We ran DFT (r2SCAN) on Sm6PdCd2 (P-62m) and found that its volumetric mass density is 7.83 g/cm³ and its electronic DOS g(EF) is 0.809 per eV per atom.

We ran r²SCAN+rVV10 on Au2 Na1 S4 Ta1 (I-42m, #121) and found that its average volume per atom is 21.5 Å^3/atom.

We ran our DFT code (PBEsol) on Al2O3: α-Al2O3 with 1 Cl and 1 N added, and 3 O removed, structure a66d29 and found that its energy relative to the starting structure is -0.08 eV.

When Cu2O, doped with 10^18.5 cm⁻³ Na, grown at 1100 °C with anion share 1 is calculated with VASP (PBEsol), the acceptor energy level is 0.145 eV.

When BaAu2 (P6/mmm) is calculated with DFT-PBE, the net magnetic moment μ is 0.00 μ_B/atom.

When Al2 Be1 Cd1 Se5 (P1, #1) is calculated with r²SCAN+rVV10, the net magnetic moment μ is 0.00 μ_B/atom.

When Al1 Be1 C2 Sc1 (P3m1, #156) is calculated with hybrid DFT (HSE06), the calculated band gap Eg is 1.02 eV.

When Sn in strained Al28Ga19In1N48 (ε = +2%) is calculated with our DFT code (r²SCAN, Freysoldt), the depth of the thermodynamic transition level ε(+/−) is -0.242 eV, the effective U is 0.571 eV and the energy for optical ionization is 0.884 eV.

We ran DFT (r2SCAN) on the (131) surface of ThHf2Bi (Cmcm) and found that its vacuum work function is 3.78 eV.

We ran the learned potential PET-MAD (on structures that it relaxed and DFT didn't) on Ag1 Na3 S2 (Ibam, #72) (ion: Na, by: vacancy) and found that its vacancy-mediated Na migration barrier (MLIP) is 0.26 eV and its Na vacancy migration barrier for 3D diffusion (machine-learning potential) is 0.46 eV.

We ran vdW-DF-cx on Li2PdCl6 (P-31m) and found that its ΔHf is -1.21 eV per atom.

We ran DFT (r2SCAN) on F5 Li1 Mg2 (Pmn21, #31) and found that its ΔHf is -3.65 eV per atom.

When Ba1 Pt1 (Fm-3m, #225) is calculated with DFT-PBE, the calculated Eg (direct) is 0.32 eV.

We ran r²SCAN+U, at the excited state's structure on Ba1 Na1 O7 Sc1 Si2 (P21/m, #11) and found that its Eu²⁺ 5d electron binding energy relative to the conduction band edge is 0.80 eV.

When Si: the Si(001) surface with 1 Al and 3 N added, structure 068ffe is calculated with our DFT code (PBEsol), the energy relative to the starting structure is -3.41 eV.

We ran VASP (r²SCAN) on a crystal of InP strained to −0.55% and doped with 3×10¹³ carbon atoms per cubic centimeter (remark: the next with an even envelope) and found that its energy splitting to the next level is 17.2 meV.

We ran VASP (PBEsol) on Si_(1−x)Ge_x (x = 30%) doped with 10^20.1 cm⁻³ Ga and grown at 900 °C and found that its log10 of the free hole concentration p in cm⁻³ is 20.10, its decimal logarithm of the solubility in atoms per cubic centimetre is 20.42 and its μ − μ_sat is -0.130 eV.

We ran DFT (r2SCAN) on calcite-type CdCO3 and found that its ΔHf is -1.51 eV per atom. Experiment gives it a formation enthalpy of -750.6 kJ/mol (otavite, 298 K).

When ⅓ Br + ⅓ CH3 + ⅓ P on Si(111) at −2% strain is calculated with DFT-PBEsol, the grafting energy is -0.237 eV per site.

We ran drift-diffusion with HSE06 capture coefficients and PBE+U band edges corrected to HSE06 on the Sr impurity in 1000-nm-thick Ga21In15N36 with a doping density of 1 × 10¹⁸ cm⁻³ and found that its voltage at open circuit is 1.38 V.

When NaCl-type LuS(100) surface is calculated with DFT-PBE, the vacuum work function is 2.47 eV.

When CaHPO4 (C2) is calculated with DFT (r2SCAN), the average volume per atom is 10.9 Å^3/atom. Experimentally, CaHPO4 (P1) has a volume of 11.05 Å³/atom (diffraction).

When N2 Th1 Zn1 (P3m1, #156) is calculated with DFT (r2SCAN), the average volume per atom is 15.6 Å^3/atom.

We ran DFT (r2SCAN) on Ni1 Sc1 Sn1 (F-43m, #216) and found that its calculated band gap Eg is 0.00 eV.